Calculated properties

Crystal; Symmetry; Case; Theory; Remark; Atomic volume [Å3/atom]; observed
BaZnSn intermetallic; Cmcm; -; MACE-MPA-0 (machine-learned potential); -; 32.2; BaZnSn (P63/mmc): volume = 31.37 Å³/atom (diffraction)
KAlSeTe; I2_12_12_1; +3.6% uniaxial strain along [010]; PBEsol; -; 32.0; -
lanthanum gold nitride (La3AuN3); P4/mmm; -; PBEsol; -; 17.9; -
rubidium barium bismuth antimonide (Rb2Ba2BiSb); P-4m2; -; PBE0; -; 50.4; -
VGeAs; I4mm; -; HSE06; -; 14.3; -
TiCoAl5 intermetallic; P4/mmm; -; r²SCAN; -; 15.1; -
Li3PS3; R3m; -; HSE06; -; 18.2; -
ordered AlSb0.25As0.75; P2_1; -; PET-OMAD-S+D3(BJ) (machine-learned potential); -; 21.4; -
Ga2SeTe2; Imm2; +2% biaxial strain in the (001) plane; MACE-MPA-0 (machine-learned potential); -; 31.2; -
ordered Sn0.5Ge0.5O2; Cmmm; -; HSE06; -; 10.6; -
ZnSb; P-1; -; PET-OMat-S (machine-learned potential); -; 27.2; ZnSb (Pbca): volume = 24.41 Å³/atom (diffraction)
ordered Sn0.25Si0.375Ge0.375; Pm; -1% uniaxial strain along [001]; LDA; -; 23.9; -
rubidium lanthanum selenide (RbLaSe2); P-3m1; -; r²SCAN; -; 34.8; RbLaSe2 (R-3m): volume = 33.60 Å³/atom (153 K, diffraction)
silver sulfide (AgS); C2/m; -; LDA; doubtful: it relaxed to a cell whose proportions differ from the given one's by over 8%; 17.1; -
Ag2P2O7; C2/m; -; r²SCAN; -; 12.7; -
Y4Au3Li intermetallic; P4/mmm; -2.4% biaxial strain in the (001) plane; vdW-DF-C09; -; 22.0; -
Sr2SbBr; P4/mmm; -; MACE-MPA-0 (machine-learned potential); -; 36.3; -
Ta2TiCo9 intermetallic; P-3m1; +3% biaxial strain in the (0001) plane; EAM (force field); -; 12.9; -
Ca3SSe2; P-3m1; at 0.5 GPa; r²SCAN; -; 25.0; -
In2Al3GaAs4Sb2; Cm; -; r²SCAN; -; 26.7; -
NaSr2LaS4; P2/m; -; HSE06; -; 26.3; -
CaZnO2; Pnma; -; rigid-ion Morse (force field); -; 11.6; -
LiCu3; Pmm2; -; r²SCAN; -; 11.6; -
Hg4ZnS4Se; R3m; -; r2SCAN+rVV10; -; 24.9; -
Ti3STe5; P3m1; -; rVV10; -; 26.7; -
Li2O; Fm-3m; -; r²SCAN; -; 8.0; volume = 8.18 Å³/atom (diffraction)
lutetium zirconium nitride (Lu2ZrN3); P-3m1; -; HSE12; -; 12.8; -
hafnium tantalum carbide (Hf3TaC4); Pmmm; -; optB88-vdW; -; 12.2; -
In2GaBSbP3; Pmm2; -; PBEsol; -; 22.0; -
BaCu2AsP; I4mm; -; PET-OMAD-S (machine-learned potential); -; 19.1; -
BaS2; Immm; -; HSE06; -; 30.5; BaS2 (C2/c): volume = 29.04 Å³/atom (diffraction)
ordered Ga0.5Al0.5N; R3m; -1% biaxial strain in the (0001) plane; PBEsol; -; 10.7; -